Calculated properties

formula & symmetry & case & method & remark & result & observed \\
\hline
ScSiGeTaO$_{8}$ & #119 & +0.8% biaxial strain parallel to (001) & r2SCAN & - & relative change in the (001) interplanar spacing -0.493 % & - \\
WAs & I41md & - & rev-vdW-DF2 & - & mean atomic volume 16.5 Å³ per atom & - \\
Sr2Lu2O5 & P4/mmm & - & PBEsol & - & mean atomic volume 15.7 Å³ per atom & - \\
In3NAsSb & Cm & Cm order with 67% unlike pairs & SevenNet-0 (machine-learned potential) & - & Voigt–Reuss–Hill shear modulus 9.08 GPa; polycrystalline Young's modulus (Hill) 25.64 GPa; maximum zone-centre vibrational frequency of the computational cell 455.6 1/cm; total energy with respect to the Cm configuration with 33% unlike-atom pairs -57.08 meV atom⁻¹; Poisson's ratio (Voigt–Reuss–Hill average) 0.412; longitudinal acoustic velocity (polycrystalline average) 3.233 km/s & - \\
C$_{18}$H$_{15}$BrF$_{3}$NO & #1 & - & rVV10 & doubtful: the cell isn't fully relaxed & mean atomic volume 10.2 Å³ per atom & volume = 10.73 Å³/atom (233 K, diffraction) \\
Cu$_{2}$Ga$_{4}$S$_{6}$IBr & #1 & at 6 GPa & PBEsol & - & mean atomic volume 19.8 Å³ per atom & - \\
ZrNb2WSe8 & Pmm2 & on the lattice of VNb2WSe8 & r2SCAN+rVV10 & - & density of states within about 0.4 eV of the Fermi energy 0.504 states/eV per atom & - \\
GaAlTe$_{2}$ & #140 & - & PBEsol & - & directional harmonic mean hole mass ⟨1/m$_{h}$*⟩⁻¹ 0.389 m_0 & - \\
C$_{10}$H$_{22}$MnN$_{4}$O$_{16}$P$_{4}$ & #2 & at 5 GPa & PBEsol+DMFT & - & largest screened d-shell local moment in the paramagnetic phase 4.844 Bohr magnetons; maximum equal-time d-shell moment 4.860 Bohr magnetons & - \\
Ga$_{4}$P$_{3}$Sb & #121 & - & PBEsol & - & calculated energy gap 0.82 eV & - \\
BeHg$_{3}$S$_{4}$ & #215 & - & TPSS & - & calculated energy gap 0.44 eV & - \\
LaFeSi$_{3}$ & #107 & uniaxial strain ∥ [110]: -1.5% & HSE06 & - & calculated energy gap 0.00 eV & - \\